In experiments on CuFeO2 (R-3m), the thermal conductivity is 6 W/(m K) (304 K) and the thermal conductivity is 8.6 W/(m K) (301 K).
Q: What does r2SCAN+U give for 3R-cuprous ferrite (remark: without scattering by spins)?
A: The κph,a (300 K, r2SCAN+U BTE) is 17.14 W/m·K, the b-axis κL at 300 K from the phonon BTE with r2SCAN+U is 17.14 W/m·K, the κph ∥ c (300 K, BTE, r2SCAN with Hubbard U) is 32.56 W/m·K, the phonon thermal conductivity κph in the direction where it is highest, from the Boltzmann equation with r2SCAN+U at 300 K is 32.56 W/m·K and the orientation-averaged κph at 300 K with all elements monoisotopic (Boltzmann transport, r2SCAN with a Hubbard U correction) is 22.59 W/m·K.

Q: What does r2SCAN+U give for MgMn(CO₃)₂ (R3̄, no. 148) (remark: without scattering by spins)?
A: The κph,a (300 K, r2SCAN+U BTE) is 9.00 W/m·K, the b-axis κL at 300 K from the phonon BTE with r2SCAN+U is 9.00 W/m·K, the κph ∥ c (300 K, BTE, r2SCAN with Hubbard U) is 7.54 W/m·K, the phonon thermal conductivity κph in the direction where it is highest, from the Boltzmann equation with r2SCAN+U at 300 K is 9.00 W/m·K and the orientation-averaged κph at 300 K with all elements monoisotopic (Boltzmann transport, r2SCAN with a Hubbard U correction) is 8.56 W/m·K.

Q: What does r2SCAN+U give for La₂MgZrO₆ (P2₁/c, no. 14)?
A: The κph,a (300 K, r2SCAN+U BTE) is 4.08 W/m·K, the b-axis κL at 300 K from the phonon BTE with r2SCAN+U is 3.18 W/m·K, the κph ∥ c (300 K, BTE, r2SCAN with Hubbard U) is 3.78 W/m·K, the phonon thermal conductivity κph in the direction where it is highest, from the Boltzmann equation with r2SCAN+U at 300 K is 4.08 W/m·K, the Λ50 (r2SCAN+U phonon BTE, 300 K) is 54.2 nm and the orientation-averaged κph at 300 K with all elements monoisotopic (Boltzmann transport, r2SCAN with a Hubbard U correction) is 3.65 W/m·K.

Q: What does r2SCAN+U+rVV10 give for O1-CoO2 (P-3m1) (remark: without scattering by spins)?
A: The κph,a (300 K, r2SCAN+U BTE) is 235.96 W/m·K, the b-axis κL at 300 K from the phonon BTE with r2SCAN+U is 235.96 W/m·K, the κph ∥ c (300 K, BTE, r2SCAN with Hubbard U) is 5.88 W/m·K, the orientation-averaged κph at 300 K with all elements monoisotopic (Boltzmann transport, r2SCAN with a Hubbard U correction) is 159.65 W/m·K and the phonon thermal conductivity κph in the direction where it is highest, from the Boltzmann equation with r2SCAN+U at 300 K is 235.96 W/m·K.

Q: What does r2SCAN+U give for iron cobaltite (Co₂FeO₄) (Imma, no. 74) (remark: without scattering by spins)?
A: The κph,a (300 K, r2SCAN+U BTE) is 32.58 W/m·K, the b-axis κL at 300 K from the phonon BTE with r2SCAN+U is 31.53 W/m·K, the κph ∥ c (300 K, BTE, r2SCAN with Hubbard U) is 31.02 W/m·K, the phonon thermal conductivity κph in the direction where it is highest, from the Boltzmann equation with r2SCAN+U at 300 K is 32.58 W/m·K and the orientation-averaged κph at 300 K with all elements monoisotopic (Boltzmann transport, r2SCAN with a Hubbard U correction) is 31.77 W/m·K.

Task: estimate the r2SCAN+U result for gallium antimonate (GaSbO₄) (Cmmm, no. 65).
Answer: κph,a (300 K, r2SCAN+U BTE) 36.68 W/m·K, b-axis κL at 300 K from the phonon BTE with r2SCAN+U 18.95 W/m·K, κph ∥ c (300 K, BTE, r2SCAN with Hubbard U) 44.25 W/m·K, phonon thermal conductivity κph in the direction where it is highest, from the Boltzmann equation with r2SCAN+U at 300 K 44.25 W/m·K, Λ50 (r2SCAN+U phonon BTE, 300 K) 61.9 nm and orientation-averaged κph at 300 K with all elements monoisotopic (Boltzmann transport, r2SCAN with a Hubbard U correction) 33.71 W/m·K

Task: estimate the r2SCAN+U result for copper chromate (CuCrO₄) (Cmcm, no. 63) (remark: without scattering by spins).
Answer: κph,a (300 K, r2SCAN+U BTE) 6.46 W/m·K, b-axis κL at 300 K from the phonon BTE with r2SCAN+U 2.25 W/m·K, κph ∥ c (300 K, BTE, r2SCAN with Hubbard U) 5.18 W/m·K, phonon thermal conductivity κph in the direction where it is highest, from the Boltzmann equation with r2SCAN+U at 300 K 6.46 W/m·K and orientation-averaged κph at 300 K with all elements monoisotopic (Boltzmann transport, r2SCAN with a Hubbard U correction) 4.65 W/m·K

Q: What does r2SCAN+U give for beta-chromium(III) phosphate (Cmcm, no. 63) (remark: without scattering by spins)?
A: The κph,a (300 K, r2SCAN+U BTE) is 40.62 W/m·K, the b-axis κL at 300 K from the phonon BTE with r2SCAN+U is 29.49 W/m·K, the κph ∥ c (300 K, BTE, r2SCAN with Hubbard U) is 29.99 W/m·K, the phonon thermal conductivity κph in the direction where it is highest, from the Boltzmann equation with r2SCAN+U at 300 K is 40.62 W/m·K and the orientation-averaged κph at 300 K with all elements monoisotopic (Boltzmann transport, r2SCAN with a Hubbard U correction) is 33.61 W/m·K.

Task: estimate the r2SCAN+U result for Fe2GeO5 (P-1) (remark: without scattering by spins).
Answer: κph,a (300 K, r2SCAN+U BTE) 9.04 W/m·K, b-axis κL at 300 K from the phonon BTE with r2SCAN+U 7.31 W/m·K, κph ∥ c (300 K, BTE, r2SCAN with Hubbard U) 8.65 W/m·K, phonon thermal conductivity κph in the direction where it is highest, from the Boltzmann equation with r2SCAN+U at 300 K 9.95 W/m·K and orientation-averaged κph at 300 K with all elements monoisotopic (Boltzmann transport, r2SCAN with a Hubbard U correction) 8.33 W/m·K

Task: estimate the r2SCAN+U result for NiMnSb2O6 (C2/c) (remark: without scattering by spins).
Answer: κph,a (300 K, r2SCAN+U BTE) 4.56 W/m·K, b-axis κL at 300 K from the phonon BTE with r2SCAN+U 4.11 W/m·K, κph ∥ c (300 K, BTE, r2SCAN with Hubbard U) 5.97 W/m·K, phonon thermal conductivity κph in the direction where it is highest, from the Boltzmann equation with r2SCAN+U at 300 K 6.01 W/m·K and orientation-averaged κph at 300 K with all elements monoisotopic (Boltzmann transport, r2SCAN with a Hubbard U correction) 4.81 W/m·K

Q: What does r2SCAN+U give for InMoO4 (Cmmm) (remark: without scattering by spins)?
A: The κph,a (300 K, r2SCAN+U BTE) is 14.26 W/m·K, the b-axis κL at 300 K from the phonon BTE with r2SCAN+U is 9.74 W/m·K, the κph ∥ c (300 K, BTE, r2SCAN with Hubbard U) is 27.94 W/m·K, the phonon thermal conductivity κph in the direction where it is highest, from the Boltzmann equation with r2SCAN+U at 300 K is 27.94 W/m·K and the orientation-averaged κph at 300 K with all elements monoisotopic (Boltzmann transport, r2SCAN with a Hubbard U correction) is 17.49 W/m·K.

Q: What does r2SCAN+U give for Li₄V₃OF₁₁ (P1, no. 1) (remark: without scattering by spins)?
A: The κph,a (300 K, r2SCAN+U BTE) is 2.15 W/m·K, the b-axis κL at 300 K from the phonon BTE with r2SCAN+U is 2.32 W/m·K, the κph ∥ c (300 K, BTE, r2SCAN with Hubbard U) is 1.78 W/m·K, the phonon thermal conductivity κph in the direction where it is highest, from the Boltzmann equation with r2SCAN+U at 300 K is 2.35 W/m·K and the orientation-averaged κph at 300 K with all elements monoisotopic (Boltzmann transport, r2SCAN with a Hubbard U correction) is 2.11 W/m·K.

Q: What does r2SCAN+U give for holmium orthoferrite (HoFeO₃) (Pnma, no. 62) (remark: without scattering by spins)?
A: The κph,a (300 K, r2SCAN+U BTE) is 5.51 W/m·K, the b-axis κL at 300 K from the phonon BTE with r2SCAN+U is 5.00 W/m·K, the κph ∥ c (300 K, BTE, r2SCAN with Hubbard U) is 5.71 W/m·K, the phonon thermal conductivity κph in the direction where it is highest, from the Boltzmann equation with r2SCAN+U at 300 K is 5.71 W/m·K and the orientation-averaged κph at 300 K with all elements monoisotopic (Boltzmann transport, r2SCAN with a Hubbard U correction) is 5.42 W/m·K.

Q: What does r2SCAN+U give for Fe₂Al₂Sb₂O₉ (Pbam, no. 55) (remark: without scattering by spins)?
A: The κph,a (300 K, r2SCAN+U BTE) is 8.33 W/m·K, the b-axis κL at 300 K from the phonon BTE with r2SCAN+U is 8.98 W/m·K, the κph ∥ c (300 K, BTE, r2SCAN with Hubbard U) is 11.66 W/m·K, the phonon thermal conductivity κph in the direction where it is highest, from the Boltzmann equation with r2SCAN+U at 300 K is 11.66 W/m·K and the orientation-averaged κph at 300 K with all elements monoisotopic (Boltzmann transport, r2SCAN with a Hubbard U correction) is 9.72 W/m·K.

Q: What does r2SCAN+U give for α-CoV2O6 (C2/m) (remark: without scattering by spins)?
A: The κph,a (300 K, r2SCAN+U BTE) is 3.99 W/m·K, the b-axis κL at 300 K from the phonon BTE with r2SCAN+U is 6.73 W/m·K, the κph ∥ c (300 K, BTE, r2SCAN with Hubbard U) is 3.92 W/m·K, the phonon thermal conductivity κph in the direction where it is highest, from the Boltzmann equation with r2SCAN+U at 300 K is 6.73 W/m·K and the orientation-averaged κph at 300 K with all elements monoisotopic (Boltzmann transport, r2SCAN with a Hubbard U correction) is 4.65 W/m·K.